GaHg₂KSe₄ (space group I4̄) by GW (G0W0 from r2SCAN) → calculated band gap 0.86 eV
KZnP (space group P63/mmc) by GGA-PBEsol → volume 23.7 Å³ per atom; vs measured: volume 24.48 Å³/atom (diffraction)
InTa₃ (space group Cmmm) by HSEsol+SOC → calculated band gap 0.00 eV
ZrLi₂RbCsSe₄ (space group P2) by HSE → lowest optical phonon at the zone centre (negative if imaginary) 20.04 cm⁻¹
ordered Ba₀.₅Sr₀.₅Zn₂ (space group P6/mmm), at the lattice parameters of BaSrAu₄ by SCAN → calculated band gap 0.00 eV
ordered In₀.₅Al₀.₅N (space group Pmm2) by PET-MAD-S 1.6 (machine-learned potential) → volume 12.8 Å³ per atom
LaKCs₂I₆ (space group Fm3̄m) by PBE0 → calculated band gap 5.17 eV
Sn₃CdO₄ (space group Pmm2), at the lattice parameters of MgSn₃O₄ by LDA → calculated band gap 0.00 eV
PtGdMgGe₂ (space group I4̄m2) by r²SCAN → lowest optical phonon at the zone centre (negative if imaginary) 73.16 cm⁻¹
SrPd2Pt2Ag (space group Imm2) by r²SCAN → formation energy -0.45 eV per atom
ordered CuIn₀.₅Ga₀.₅SeS (space group Fmm2) by r²SCAN (remark: without LO-TO splitting) → highest zone-center phonon 329 cm⁻¹
HfVCN (space group P-6m2), on the lattice of HfNbCN by LDA (remark: doubtful: the average over energy may be far from the value at the Fermi level itself, and can even change the other way) → density of states within about 0.2 eV of the Fermi level 0.224 states/eV per atom
ordered HgGe₀.₅Si₀.₅As₂ (space group I4̄), uniaxial [001] strain of +1% by r²SCAN → lowest optical phonon at the zone centre (negative if imaginary) 26.53 cm⁻¹
delafossite YCuO2 (space group R-3m) by HSEsol → calculated band gap 3.91 eV; vs measured: YCuO2 (phase not stated): optical gap 3.5 eV
AlGaNSb (space group P4̄m2) by LAK (remark: doubtful: it includes the strain energy of another functional's geometry) → formation energy -0.10 eV per atom
AgNi₂Co (space group R3̄m) by GGA-PBEsol → volume 12.1 Å³ per atom